Within PBE+D3(BJ), palladium disulfide [Pbca, #61] is found to have a formation energy of -0.4 eV per atom. In experiments on it, the formation enthalpy is -78.21 kJ/mol (298 K, experimental value quoted from the compilation of Kubaschewski et al.).

Within HSE06@PBE, GaBP2 [R3m] (+1% uniaxial strain along [0001], other dimensions held) is found to have a theoretical band gap of 1.1 eV.

YInNi2O6 [R3, #146] (on the lattice of BiInNi2O6) was studied in DFT (PBEsol), where its density of states within about 0.2 eV of the Fermi level equals 0.354 states/eV per atom, its spin polarisation near the Fermi level equals -12.28 % and its largest spin moment on one atom equals 0.581 μB.

C40 CrSi2 [P6222] (+1% uniaxial strain along [0001]) was studied in DFT (PBEsol), where its energy relative to the unstrained cell equals 1.341 meV/atom and its uniaxial stress, positive in tension equals 3.748 GPa.